How well do first-principles methods describe Ce2O2Te (I4/mmm)?

Lattice constant a. Calculations give 3.983 Å with PBEsol and 4.046 Å with PBE. Experiment gives 4.079 Å (powder X-ray diffraction) and 4.071 Å (diffraction).

Lattice constant c. Calculations give 12.63 Å with PBEsol and 12.87 Å with PBE. Measurements give 12.904 Å (diffraction) and 12.892 Å (powder X-ray diffraction).

Band gap. Calculations give 0.00 eV with PBEsol, 0.00 eV with PBE, 2.46 eV with HSE06, 0.28 eV with r²SCAN, 0.00 eV with PBEsol+SOC, 0.00 eV with WC and 0.00 eV with PBE+D3(BJ). Experiment gives 2.1 eV (powder, diffuse reflectance).

Volume. Calculations give 20.04 Å³/atom with PBEsol, 21.58 Å³/atom with r²SCAN, 21.08 Å³/atom with PBE, 20.29 Å³/atom with PBE+D3(BJ) and 21.03 Å³/atom with MACE-MPA-0 (machine-learned potential). Experiment gives 21.57 Å³/atom (diffraction) and 21.38 Å³/atom (diffraction).